Calculated properties

| crystal | space group | system | theory | remark | result | lab value |
|---|---|---|---|---|---|---|
| InS | #160 | - | r²SCAN+rVV10 | - | wavenumber of the lowest-lying optical phonon at the Brillouin zone centre (negative if imaginary) 47.56 1/cm | - |
| ThCoGa₄ | #63 | [001] axis strained uniaxially by -3% | DFT-r2SCAN | - | volume 17 A^3/atom | - |
| B₆AsSb₅ | #8 | - | MACE-MPA-0 (machine-learned potential) | - | bulk modulus B 118 GPa | - |
| GeSb2Te4 | - | sheet, +2% biaxial strain in its plane | DFT-HSE06 | doubtful | ionisation energy 4.9 eV | - |
| KAuSeO₆ | #149 | - | SevenNet-0 (machine-learned potential) | - | C44 15.36 GPa; Poisson's ratio (Voigt–Reuss–Hill average) 0.332; isotropic aggregate V_P 4.018 km/s; polycrystalline shear wave velocity 2.014 km/s; Debye temperature from elastic wave velocities 268.3 K | - |
| AlCu | R-3m | - | EAM (force field) | doubtful: it relaxed to a cell whose proportions differ from the given one's by over 8% | volume 14 A^3/atom | AlCu (C2/m): volume = 14.03 Å³/atom (diffraction) |
| TaNbO₅ | #6 | [001] axis strained uniaxially by +2% | HSE06@PBE | - | theoretical minimum direct band gap 4.488 eV | - |
| Hf2ZrTiN4 | Cm | +0.8% biaxial strain in the (001) plane | DFT-PBE | - | largest Zr–ligand distance in the first coordination shell 2.323 angstrom; lattice strain perpendicular to the (001) planes -0.526 % | - |
| TiSiO₄ | #187 | +3% strain along [11̄00], no Poisson relaxation | DFT (LDA) | without LO-TO splitting | top zone-centre optical mode 1161 1/cm | - |
| w-BN | - | [0001] axis strained uniaxially by +1.5% | DFT-PBEsol | without LO-TO splitting | top zone-centre optical mode 1105 1/cm | unstrained BN (hexagonal layered (h-BN), P63/mmc): highest zone-centre phonon = 1365 cm⁻¹ (powder, Raman spectroscopy) |
| HfZr₂TiN₄ | #22 | - | PET-MAD-S 1.6 (machine-learned potential) | - | volume 11 A^3/atom | - |
| Hf₃Zr₃N₄ | #8 | - | PET-OMat-S (machine-learned potential) | without LO-TO splitting | top zone-centre optical mode 507 1/cm | - |
| KLaTi₂O₆ | #123 | - | DFT-PBE | - | mass per unit volume 5.025 g/cm^3; ⟨d_NN⟩ 2.124 angstrom | - |
| HfNbO₄ | #31 | - | PET-OMat-S (machine-learned potential) | - | volume 13 A^3/atom | - |
| VMo₂NbO₈ | #47 | 12 GPa | DFT-r2SCAN | doubtful | N(E) within ~0.4 eV of E_F 0.545 states/eV per atom | - |
| B4N3P | P-6m2 | - | DFT (LDA) | - | wavenumber of the lowest-lying optical phonon at the Brillouin zone centre (negative if imaginary) -489.8 1/cm | - |
| BAs | #194 | (0001) in-plane biaxial strain of -3% | rev-vdW-DF2 | - | lattice strain perpendicular to the (0001) planes -0.086 % | - |
| Mg₄TiN₄ | #215 | - | PET-MAD-S 1.6 (machine-learned potential) | - | bulk modulus B 130 GPa | - |
| Li₂Co₃NbO₈ | #166 | [11̄00] axis strained uniaxially by -3% | DFT (LDA) | - | average electron effective mass 1.13 m0 | - |
| SnWO₅ | #31 | [001] axis strained uniaxially by -1.2% | PET-OMat-S (machine-learned potential) | doubtful | strain energy per atom 1.034 meV/atom; stress along the uniaxial loading direction (positive for tension) -1.887 GPa | - |
| Pb₃C₂Ge | #156 | - | PET-MAD-S 1.6 (machine-learned potential) | doubtful: it includes the strain energy of another functional's geometry | E_form 1.1 eV per atom | - |
| Ti₃AlC₂ MAX phase | - | - | LAK | - | N(E) within ~0.4 eV of E_F 0.289 states/eV per atom | - |
| IrBiS | #31 | - | DFT (LDA) | - | mass per unit volume 12.05 g/cm^3; ⟨d_NN⟩ 2.464 angstrom; cell parameter a 3.897 angstrom; b lattice parameter 5.011 angstrom; lattice parameter c 6.114 angstrom; average distance from the Bi site to its 4 nearest neighbors 2.648 angstrom | IrBiS (pyrite type, P213): density = 12.41 g/cm³ (298 K, ordered, X-ray density) |
| Mg₃Cd₃S₅Se | #156 | - | PET-OMAD-S (machine-learned potential) | - | E_form -1.0 eV per atom | - |